At the PET-OMAD-S (machine-learned potential) level, TaNb3SbN3 (Cm) shows a volume of 14.1 Å³/atom. According to vdW-DF3-opt2, GeTe2 (Pbcn) has a volume of 30.0 Å³/atom. At the SevenNet-l3i5 (machine-learned potential) level, Mg2GaBiO6 (R3) shows a volume of 11.5 Å³/atom. At the optB88-vdW level, SnPtS2SeTe (Cm) shows a volume of 24.1 Å³/atom. At the SG4 level, Ti2W3 (R-3m) (+3% biaxial strain parallel to (0001)) shows a volume of 16.2 Å³/atom. According to rVV10, SnBr3 (C2/m) has a volume of 38.5 Å³/atom. At the DFT-LDA level, CuZnAs (Cmcm) shows a volume of 15.3 Å³/atom. At the GGA-PBEsol level, RbReCl6 (R-3) (+1% biaxial strain parallel to (10-10)) shows a volume of 26.5 Å³/atom. According to PET-OMAD-S (machine-learned potential), Y2CuAgSn (Amm2) (P = 2 GPa) has a volume of 21.0 Å³/atom. According to DFT-LDA, Sn2O3 (R-3) (+1.2% biaxial strain parallel to (0001)) (remark: doubtful: it relaxed to a cell whose proportions differ from the given one's by over 8%) has a volume of 16.2 Å³/atom. At the DFT-LDA level, Li3IrO4 (Cmmm) (remark: not the ground state; doubtful) shows a volume of 8.6 Å³/atom. At the PET-OMat-S (machine-learned potential) level, NbPd2 (Immm) (P = 2 GPa) shows a volume of 15.8 Å³/atom. At the HSE level, NbHfTaC3 (Imm2) shows a volume of 11.4 Å³/atom. At the HSE level, NaLiSn2F6 (R3) shows a volume of 16.4 Å³/atom. According to HSE12s+SOC, V2SbS (R3m) has a volume of 15.7 Å³/atom. According to GGA-PBEsol, Cr3IrN (Pm-3m) has a volume of 10.7 Å³/atom. Measurements on AlAs (F-43m) at ambient pressure find a volume of 22.67 Å³/atom (diffraction). At the MS2 level, wurtzite AlAs (P63mc) (at 2 GPa) shows a volume of 22.4 Å³/atom. According to DFT-LDA, AlSbO4 (Cmmm) has a volume of 10.1 Å³/atom. At the r²SCAN level, Be2SnPbPAs3 (P1) shows a volume of 22.2 Å³/atom. At the r2SCAN+rVV10 level, Cr3N (P6322) (-4.5% biaxial strain parallel to (0001)) shows a volume of 9.5 Å³/atom. According to GGA-PBEsol, TiRuNiAl (P4mm) has a volume of 13.1 Å³/atom. According to r²SCAN, Th2N2ClF (R3m) has a volume of 18.9 Å³/atom. According to CHGNet 0.3.0 (machine-learned potential), CaZrGeO5 (C2/c) (-1.6% biaxial strain parallel to (001)) has a volume of 13.8 Å³/atom. At the GGA-PBEsol level, Sc2CuAgSn2S6 (Cm) (-1% axial strain in the [100] direction) shows a volume of 20.3 Å³/atom.